Within DFT-PBE, SnO2 (Fd-3m, no. 227) is found to have a mean atomic volume of 30 Å3/atom. In the lab, SnO2 (P42/mnm) shows a volume of 11.92 Å³/atom (diffraction). LiIrGa2 (Fm-3m, no. 225) was studied in DFT-PBE, where its DOS within ~0.2 eV of EF equals 0.382 states/eV per atom and its Fermi velocity averaged over the Fermi surface equals 8.228 10⁵ m/s.